Simulation summary

ScSbSe₃ (#43) was studied in r2SCAN+rVV10, where its calculated least direct gap equals 1.17 eV.

Within r2SCAN, the (131) face of WCoB₃ (#63) (no spin) is found to have a surface energy of 1.28 J/m².

Within r2SCAN+rVV10, Ra₂InSb₂F (#19) is found to have a net moment of 0.00 μB per atom.

HgZn12Hf11O36 (P1) was studied in HSE06, where its energy of formation equals -2.50 eV per atom.

Within r2SCAN, Li13Pd10H13 (Pmmm) is found to have a bulk modulus of 52 GPa.

Within r2SCAN, TlDy15O23(O2) (P1) is found to have a volume of 14.7 Å³ per atom.

CrPO₄ (#62) was studied in r2SCAN, where its volume equals 10.5 Å³ per atom. Experimentally, CrPO4 (Imma) has a volume of 11.74 Å³/atom (diffraction).

LuV₂O₆ (#2) was studied in r2SCAN+U (on a learned potential's structures, which DFT didn't relax again where its forces were small, with any size correction from that potential's own relaxations) (remark: here with no correction for the supercell's size), where its migration barrier for O by vacancies in all three directions equals 1.40 eV.

ScMo₃ (#129) was studied in PBEsol, where its energy of formation equals 0.00 eV per atom.

Within r2SCAN, Os₃As₂S₄ (#14) is found to have a shear modulus of 120 GPa and a Young's modulus of 292 GPa.

VW₈O₂₅ (#2) was studied in r2SCAN (remark: the magnetic order is undecided), where its net moment equals 0.02 μB per atom.

The (001) surface of BaMgPd (P4/nmm) was studied in r2SCAN, where its surface energy equals 0.22 J/m².